[HSE06] Co3CuHf2 (P6_3/mmc, no. 194): density of states within about 0.4 eV of the Fermi energy = 0.540 states/eV per atom, spin polarisation of the electronic states near the Fermi level = -13.64 %, largest local magnetic moment (spin contribution) = 1.903 μ_B
[mBEEF] InNi2Cu2Y (P-4m2, no. 115): density of states within about 0.4 eV of the Fermi energy = 0.629 states/eV per atom
[optB88-vdW] CdZnCu4O8 (F-43m, no. 216): density of states within about 0.4 eV of the Fermi energy = 0.986 states/eV per atom, largest local magnetic moment (spin contribution) = 0.002 μ_B
[optB88-vdW] Hf2NbSnS8 (P2/m), -2% uniaxial strain along [001]: density of states within about 0.4 eV of the Fermi energy = 0.282 states/eV per atom
[r²SCAN+rVV10] AlNi12P3 (P4/mmm, no. 123), +1.6% (100) biaxial strain: density of states within about 0.4 eV of the Fermi energy = 0.752 states/eV per atom
[MS-PBEl] In2Zr (I4_1/amd, no. 141): density of states within about 0.4 eV of the Fermi energy = 0.384 states/eV per atom
[PBEsol] hexagonal Mn5Ge3 (P63/mcm), -1.2% biaxial strain in the (0001) plane: density of states within about 0.4 eV of the Fermi energy = 0.848 states/eV per atom, spin polarisation of the electronic states near the Fermi level = -5.53 %, largest local magnetic moment (spin contribution) = 2.793 μ_B, strain-induced change in total energy = 5.156 meV atom⁻¹, average of the two in-plane principal stresses (tension taken as positive) = -4.921 GPa; vs expt.: unstrained Mn5Ge3 (hexagonal D8_8 Mn5Si3-type, P63/mcm): ordered moment = 2.6 μB (for Mn, magnetometry)
[PBEsol] WMoO5 (C2/c, no. 15): density of states within about 0.4 eV of the Fermi energy = 0.456 states/eV per atom
[PBEsol] TiAu4Zn3 (Cmmm): density of states within about 0.4 eV of the Fermi energy = 0.494 states/eV per atom, relative energy vs. P4/mmm ordering = 3.931 meV atom⁻¹
[r2SCAN] RuIr3O8 (Immm, no. 71), +3% strain along [100], no Poisson relaxation: density of states within about 0.4 eV of the Fermi energy = 0.474 states/eV per atom, uniaxial stress σ (positive in tension) = 18.45 GPa
[HSE06] Ni2NpSi2 (I4/mmm, no. 139): density of states within about 0.4 eV of the Fermi energy = 0.572 states/eV per atom, largest local magnetic moment (spin contribution) = 3.109 μ_B
[HSE06] Al4GaInP2As4 (C2/m, no. 12): density of states within about 0.4 eV of the Fermi energy = 0.302 states/eV per atom
[HSEsol] Ni12Zr2Si7 (P-3, no. 147), -1.2% (11-20) biaxial strain: density of states within about 0.4 eV of the Fermi energy = 0.356 states/eV per atom
[LDA (VWN)] Ni2GeS4 (Fd-3m), +3% biaxial strain in the (001) plane: density of states within about 0.4 eV of the Fermi energy = 0.671 states/eV per atom
[HSE06] AlNb3N2 (P6_3/mmc, no. 194), -1% (0001) biaxial strain: density of states within about 0.4 eV of the Fermi energy = 0.499 states/eV per atom, strain-induced change in total energy = 3.013 meV atom⁻¹, average of the two in-plane principal stresses (tension taken as positive) = -3.526 GPa
[HSE06] CrRhPtPd (P4mm), -3% biaxial strain in the (100) plane: density of states within about 0.4 eV of the Fermi energy = 0.544 states/eV per atom, largest local magnetic moment (spin contribution) = 3.104 μ_B
[LDA] Cu5Au (Pmmn, no. 59): density of states within about 0.4 eV of the Fermi energy = 0.291 states/eV per atom
[r2SCAN] Ge3NbO8 (Cmmm, no. 65): density of states within about 0.4 eV of the Fermi energy = 0.149 states/eV per atom
[r²SCAN+D3(BJ)-ATM] TiZrN2 (Cm, no. 8): density of states within about 0.4 eV of the Fermi energy = 0.388 states/eV per atom, relative energy vs. C2 ordering = -7.655 meV atom⁻¹
[PBEsol] U2Ni3Al (P63/mmc), +2.4% uniaxial strain along [11-20]: density of states within about 0.4 eV of the Fermi energy = 1.783 states/eV per atom, spin polarisation of the electronic states near the Fermi level = 19.48 %, largest local magnetic moment (spin contribution) = 0.910 μ_B, strain-induced change in total energy = 3.420 meV atom⁻¹, uniaxial stress σ (positive in tension) = 2.956 GPa
[WC] LaAu2 (Cmmm): density of states within about 0.4 eV of the Fermi energy = 0.719 states/eV per atom
[PBEsol] Sn6S5 (C2/m, no. 12), +0.8% strain applied along the [001] axis: density of states within about 0.4 eV of the Fermi energy = 0.303 states/eV per atom, strain-induced change in total energy = 0.144 meV atom⁻¹, uniaxial stress σ (positive in tension) = 0.262 GPa
[HSE06] U2Co3Si (P63/mmc): density of states within about 0.4 eV of the Fermi energy = 0.418 states/eV per atom, spin polarisation of the electronic states near the Fermi level = 11.71 %, largest local magnetic moment (spin contribution) = 0.810 μ_B
[rev-vdW-DF2] Ir8HfMg3 (P3m1, no. 156), in the unit cell of Mg3HfCo8: density of states within about 0.4 eV of the Fermi energy = 0.444 states/eV per atom